Calculated properties

DFT-LDA run on zinc-blende ZnS [F-43m], +0.5% biaxial strain in the (111) plane finished: theoretical band gap = 2.3 eV [observed: unstrained ZnS (zincblende, F-43m): band gap 3.85 eV (19 K, measured value quoted from literature)]
OFR2 run on Hf2CrN3 [Immm], +1.5% biaxial strain in the (001) plane, other dimensions held finished: magnetic moment = 0.4 μB/atom
PET-OMat-S (machine-learned potential) run on L21 MnFe2Ga [Fm-3m] (remark: not the ground state; without LO-TO splitting) finished: highest zone-center phonon = 269 cm-1
SevenNet-0 (machine-learned potential) run on BaRh2GaAs [I4mm], (100)-plane biaxial strain: +0.5% finished: volume = 22 Å³/atom
MS1 run on Fe2CoPd2Ni [P4mm] finished: magnetic moment = 1.5 μB/atom
GGA-PBEsol run on Y3In2Al [P4/mmm] finished: density of states within about 0.2 eV of the Fermi level = 0.556 states/eV per atom, Drude plasma energy (mean over directions) = 3.307 eV, Drude plasma energy (in the basal plane) = 3.683 eV, resistivity times mean free path, ρλ (mean over directions) = 27.43 10⁻¹⁶ Ω m², resistivity times mean free path, ρλ (in the basal plane) = 22.27 10⁻¹⁶ Ω m², resistivity times mean free path, ρλ (along c) = 51.10 10⁻¹⁶ Ω m²
HSE run on ScBiS3 [P2_1/m] finished: formation energy = -1.2 eV/atom
GGA-PBEsol run on Zr4Zn3In [P4/mmm], at the lattice parameters of Zr4Au3In finished: density of states within about 0.2 eV of the Fermi level = 0.878 states/eV per atom
MGGAC run on InGa2AlAs4 [R3m], on the lattice of InGa2AlP4 finished: theoretical smallest direct gap = 1.989 eV
PET-OMat-S (machine-learned potential) run on KAg3ZrSe4 [P-43m], +1.6% [110] uniaxial strain, lateral dimensions fixed (remark: without LO-TO splitting) finished: highest zone-center phonon = 271 cm-1
HSE run on CaAl2O4 [P21/m], +1.6% biaxial strain in the (001) plane finished: longest distance from O to its first shell of neighbours = 1.990 Å, strain normal to the (001) plane = -0.734 %
MACE-MPA-0 (machine-learned potential) run on Sc2ZrZn6 [P6/mmm] finished: volume = 17 Å³/atom
PET-OMat-S (machine-learned potential) run on Pb4CdHgS4Se2 [P1] finished: volume = 28 Å³/atom
HSE run on WO3 [P4/nmm], +3% shear strain between [001] and [110] finished: lowest optical phonon at the zone centre (negative if imaginary) = -189.4 cm⁻¹
BEEF-vdW run on Ni3In2Bi [P-6m2] (remark: without LO-TO splitting) finished: highest zone-center phonon = 203 cm-1
DFT-LDA run on rock-salt gallium telluride (remark: without LO-TO splitting) finished: highest zone-center phonon = 96 cm-1 [observed: GaTe (C2/m): highest zone-centre phonon 284 cm⁻¹ (Raman scattering)]
PET-OMat-S (machine-learned potential) run on CeCuGe [P6_3/mmc], (0001)-plane biaxial strain: +0.8% finished: lowest optical phonon at the zone centre (negative if imaginary) = 53.33 cm⁻¹
MACE-MPA-0 (machine-learned potential) run on Zr4CN3 [Pm-3m] finished: volume = 12 Å³/atom
rev-vdW-DF2 run on Ta3MoGa2C2 [P3m1] finished: density of states within about 0.2 eV of the Fermi level = 0.440 states/eV per atom
BEEF-vdW run on NbAsS [Immm] finished: theoretical band gap = 0.0 eV
GGA-PBEsol run on pyrite-type SiO2 [Pa-3], at 1.5 GPa (remark: without LO-TO splitting) finished: highest zone-center phonon = 810 cm-1 [observed: SiO2 (P42/mnm) at ambient pressure: highest zone-centre phonon 966.2 cm⁻¹ (Raman)]
GGA-PBEsol run on In6As5N [P31m] finished: bulk modulus = 63 GPa
WC run on MgZn2O3 [I-4m2], P = 2 GPa finished: theoretical smallest direct gap = 1.415 eV [observed: MgZn2O3 (alloy, P63mc): band gap 3.99 eV (film, optical transmission)]
GGA-PBEsol run on La4Se3S3 [Pmc21] finished: formation energy = -2.1 eV/atom